Calculated properties

Formula	Symmetry	lab value	Theory	Largest local moment [μ_B]	Volume magnetization μ0M [T]	abs((N_↑ − N_↓)/(N_↑ + N_↓)) at EF [%]	FM stabilisation energy against the most favourable competing order [meV per magnetic atom]
iron monoaluminide (FeAl)	P6/mmm, no. 191	FeAl (Pm-3m): ordered moment = 0 μB (for Fe)	DFT (r2SCAN)	2.25	0.00	0.0	-43